Calculated properties

Calculations on VCoSi (Pnma) (+0.5% (001) biaxial strain) with GGA-PBE yield an average volume per atom of 12.1 Å^3/atom. Measurements on unstrained VCoSi (Pnma) find a volume of 12.23 Å³/atom (293 K, diffraction). Calculations on AlMo (Cmmm) (keeping the WMo lattice) with r²SCAN yield a density of states N(E) averaged over approximately EF ± 0.2 eV of 0.411 states/eV per atom. With GGA-PBEsol, we obtain for ZrNiGe2 (Pmn21) (-2% (010) biaxial strain) a density of states N(E) averaged over approximately EF ± 0.2 eV of 0.373 states/eV per atom, a strain energy per atom of 8.777 meV/atom and a ⟨σ∥⟩ (tension positive) of -4.329 GPa. With GGA-PBEsol, we obtain for ordered K0.75Na0.25Au2 (P3m1) (remark: doubtful: it includes the strain energy of another functional's geometry) a ΔHf of -0.23 eV atom⁻¹. Calculations on FeCoTe3O8 (C2) with r²SCAN yield a net magnetic moment μ of 0.00 Bohr magnetons per atom. With PBE+D3(BJ), we obtain for AlVO2Se2 (P-6m2) (at 4 GPa) (remark: doubtful) a density of states N(E) averaged over approximately EF ± 0.2 eV of 0.546 states/eV per atom and a spin polarization near EF of -29.37 %. With GGA-PBE, we obtain for La2ZnZr3O10 (I-4m2) a ρ_calc of 5.569 g/cm^3, a mean distance to the closest neighbouring atom of 2.108 Å, an a-axis lattice constant of 4.006 Å, a unit-cell parameter c of 28.88 Å and an average distance from the Zr site to the atoms in its nearest-neighbour shell of 2.059 Å. Calculations on AlN (P63/mmc) with HSE06@PBE yield a calculated direct gap Eg,dir of 3.830 eV. Measurements on AlN (F-43m) find a smallest direct gap of 5.93 eV (film, spectroscopic ellipsometry). Calculations on Na4Ga4SSe7 (P3m1) with DFT-LDA yield a density of states N(E) averaged over approximately EF ± 0.4 eV of 0.791 states/eV per atom. Calculations on Cs2ZrF4Br2 (P4/mmm) (uniaxially strained by +1% along [001]) with SCAN (remark: doubtful) yield a total DOS at the Fermi energy of 0.426 states/eV per atom. Calculations on PbGe3 (P3m1) with rSCAN yield an average volume per atom of 27.4 Å^3/atom. Calculations on TiSiGeNbO8 (I-4m2) with WC yield a net magnetic moment μ of 0.08 Bohr magnetons per atom. Calculations on OsSe2 (Pnnm) with GGA-PBE yield an incompressibility of 143 GPa. With GGA-PBE, we obtain for Sn2PbSi (Pmm2) (-1.5% biaxial strain in the (001) plane) a strain energy per atom of 2.829 meV/atom and a ⟨σ∥⟩ (tension positive) of -0.912 GPa. With Stillinger-Weber (force field), we obtain for ordered HgS0.5Se0.5 (P3m1) (-1.5% (0001) biaxial strain) a strain energy per atom of 3.764 meV/atom and a ⟨σ∥⟩ (tension positive) of -1.529 GPa. Calculations on InScN2 (P3m1) (+2% uniaxial strain along [1-100]) with GW (G₀W₀@LDA) yield a calculated bandgap energy of 2.19 eV.